Calculated properties

scandium aluminum nitride (Sc2AlN3) (Immm), at 4 GPa by HSE06 hybrid DFT -> calculated smallest direct gap 2.855 eV
HgBe3S3Se (R3m) by HSE06 hybrid DFT -> calculated smallest direct gap 1.128 eV
pyrite-type SnO2 (Pa-3), +0.75% shear strain between [110] and [001] by r2SCAN meta-GGA -> calculated smallest direct gap 1.661 eV [expt.: unstrained SnO2 (P42/mnm): band gap = 3.6 eV (300 K, optical)]
Ba2STe (R-3m) by DD-r²SCANH -> calculated smallest direct gap 3.224 eV
magnesium cadmium mercury telluride (MgCd2HgTe4) (P-42m) by HSE06 hybrid DFT -> calculated smallest direct gap 1.423 eV
lanthanum gold oxide (LaAuO2) (R-3m), (0001) in-plane biaxial strain of +1% by BLYP -> calculated smallest direct gap 2.967 eV
NOCl (P21/c), at 6 GPa by HSE06+D3(BJ) (remark: doubtful: it relaxed to a cell whose proportions differ from the given one's by over 8%) -> calculated smallest direct gap 3.060 eV
cesium bismuth sulfide (CsBiS2) (R3m) by HSE06 hybrid DFT -> calculated smallest direct gap 2.289 eV, hole mass (harmonic mean over directions) 1.520 m_e [expt.: CsBiS2 (β, CsSbS2 type, P21/c): band gap = 1.43 eV]
hafnium selenide (HfSe3) (P21/m), ε_[010] = -1.5%, uniaxial by r²SCAN+D3(BJ) -> calculated smallest direct gap 0.683 eV
rubidium potassium gold arsenide (RbKAuAs) (P21/m) by HSE06 hybrid DFT -> calculated smallest direct gap 1.547 eV
cubic CaSiO3 perovskite, under uniaxial strain of +2% in the [001] direction, other dimensions fixed by DSH -> calculated smallest direct gap 7.960 eV
rhombohedral perovskite NbKO3, (10-10) in-plane biaxial strain of -0.5% by HSE06 hybrid DFT -> calculated smallest direct gap 4.532 eV